Simulation summary

compound	symmetry	case	method	remark	result	expt.
CsKPdCl4	Pmmm	+3% (001) biaxial strain, out-of-plane dimension fixed	DFT (r2SCAN)	-	energy relative to the unstrained cell 5.339 meV/atom; mean in-plane stress, positive in tension 0.784 GPa	-
α-lithium oxide	-	+2.25% shear, axes [001] and [110]	DFT (PBEsol)	without LO-TO splitting	top optical phonon 538 cm-1	unstrained Li2O (antifluorite, Fm-3m): highest zone-centre phonon 520 cm⁻¹ (powder, Raman spectroscopy)
La3C	R-3m	-	DFT (PBEsol)	-	bulk modulus 29 GPa	-
LaZn	Imma	-	AM05	-	volume 24.1 Å³/atom	LaZn (Pm-3m): volume 26.37 Å³/atom (diffraction)
ordered CuIn0.5Ga0.5SeTe	C2	under biaxial strain of +1.5% in the (001) plane	hybrid DFT (HSE06)	-	computed smallest direct gap 0.929 eV; energy relative to the unstrained cell 3.697 meV/atom; mean in-plane stress, positive in tension 1.482 GPa	-
La3ScO	Pm-3m	-	r2SCAN+SOC	-	density of states within about 0.2 eV of the Fermi level 0.909 states/eV per atom	-
K2AgYI6	R3	-	r2SCAN+SOC	-	mean electron mass 0.65 m_e	-
AgLiCdO2	P3m1	-	DFT (r2SCAN)	-	density 6.596 g/cm³; mean distance to the nearest neighbour 2.162 Å; lattice constant a 3.372 Å; lattice constant c 6.628 Å; mean distance from the Ag site to its 9 nearest neighbours 2.611 Å	-